DFT results

r2SCAN meta-GGA predicts that MgI2 (I-42d, no. 122) (no spin) has an E_f of -1.18 eV/atom. In the lab, MgI2 (P-3m1) shows a formation enthalpy of -360.1 kJ/mol, or -1.244 eV/atom (298 K).
DFT (PBE) predicts that Nb2IrB2 (Cmmm, no. 65) has an E_f of -0.69 eV/atom.
r2SCAN meta-GGA gives CuP2O6 (C2, no. 5) a theoretical E_g of 1.95 eV.
HSE06 hybrid DFT gives kesterite Cu2ZnGeS4 (I-4) a theoretical smallest direct gap of 2.00 eV, a ρ_calc of 4.32 g/cm^3 and an energy above the lowest-energy combination of other phases of -19 meV atom⁻¹. As measured, Cu2ZnGeS4 (I-4) has a band gap of 2.25 eV (single crystal, spectroscopic ellipsometry at room temperature). As measured, Cu2ZnGeS4 (orthorhombic, Pmn21) has a density of 4.37 g/cm³ (experimental density).